Calculated properties

r²SCAN predicts that BaNiCrF7 (C2) has a max. atomic spin moment ms of 2.850 μ_B.
PBE gives Ga₅AlP₄As₂ (P3m1) (remark: without LO-TO splitting) a top zone-centre optical mode of 442 cm⁻¹.
PBEsol predicts that WTeMoO₉ (P3̄m1) (P3̄m1 configuration, 100% heteroatomic pairs) has a CBM effective mass of 0.57 m_e.
r²SCAN gives NbWTe₄ (P6̄m2) (remark: doubtful: it includes the strain energy of another functional's geometry) a heat of formation of -0.3 eV atom⁻¹.
PBEsol predicts that a 2D sheet of SnCl₂ (fixed PbCl₂ cell) has an average nearest-neighbour interatomic distance of 2.856 Å, a vertical distance between the top and bottom atoms of 2.870 Å and an average nearest-neighbor distance at the 6-coordinate Sn site of 2.856 Å.
PBEsol gives Ti₉Nb (P6̄m2) (at 10 gigapascals) an atomic volume of 16 Å³/atom.
r2SCAN+rVV10 predicts that TaMoPt₂Se₈ (P6̄m2) (-0.8% [11̄00] uniaxial strain) has an atomic volume of 21 Å³/atom.
PBE+D3(BJ) gives GaTe (P6₃mc) a heat of formation of -0.3 eV atom⁻¹. Experimentally, GaTe (C2/m) has a formation enthalpy of -78.8 kJ/mol (298 K, calorimetry).
PET-MAD-S 1.6 (machine-learned potential) predicts that MgZnGa (I4̄m2) (remark: without LO-TO splitting) has a top zone-centre optical mode of 250 cm⁻¹.
rev-vdW-DF2 gives ordered Ta₀.₅Nb₀.₅W (F4̄3m) an atomic volume of 17 Å³/atom.
PET-OMat-S (machine-learned potential) predicts that Sr₂ZrCrO₆ (P4/mmm) has a GH of 87.52 GPa, a VRH-averaged elastic modulus E of 220.5 GPa, an elastic constant C11 of 264.4 GPa, an elastic constant C12 of 109.6 GPa, an elastic constant C13 of 76.99 GPa and an elastic constant C33 of 320.2 GPa.
PBEsol predicts that α-Ga₂O₃ (at 15 gigapascals) has an atomic volume of 9 Å³/atom. As measured, Ga2O3 (C2/m) at ambient pressure has a volume of 10.44 Å³/atom (273 K, diffraction).
LDA+U predicts that a sheet of AuCuO4Br2 has an ionisation energy of 6.9 eV.
PBEsol predicts that L10 FePd (P4/mmm) (moments aligned ferromagnetically) has a lattice parameter along the a axis of 2.662 Å, a c of 3.716 Å, a calculated density of 10.23 g/cc and an average nearest-neighbour interatomic distance of 2.645 Å. In experiments on FePd (L1_0, P4/mmm), a = 2.73, c = 3.73 Å (small primitive tetragonal cell).
PBE+U predicts that Na₃Tl₃FeO₄ (P6₃mc) has an atomic volume of 19 Å³/atom.
B3LYP predicts that GaMgInO4 (R3m) has a calculated bandgap of 4.0 eV.
PBEsol gives a 2D sheet of PdSeO₃ a directionally averaged hole effective mass (harmonic mean) of 2.226 m_e.
WC predicts that TiNiAl₂ (I4/mmm) has a calculated bandgap of 0.0 eV.
PBE+D3(BJ) predicts that AlB₅N₆ (P6̄2m) (-3% [11̄00] uniaxial strain) has a mean lateral strain ε_lat of 0.476 %.
r²SCAN predicts that wolframite-type ScTaO₄ (+3% strain along [001], no Poisson relaxation) has a directionally averaged hole effective mass (harmonic mean) of 2.974 m_e and a σ_uniaxial (tensile > 0) of 9.359 GPa.
PBE gives GaGe₂SbS₅ (P3m1) a calculated minimum vertical band gap of 0.532 eV.
PBE predicts that Ta₂NbN₃ (P6̄) (-1.5% (101̄0) biaxial strain) has an atomic volume of 11 Å³/atom.
PBE0 predicts that ordered CuTa₀.₅Nb₀.₅O₃ (R3) has a calculated bandgap of 2.3 eV.
LDA predicts that Ti₃V₂S₂Se₈ (P3m1) (remark: doubtful: it includes the strain energy of another functional's geometry) has a heat of formation of -1.0 eV atom⁻¹.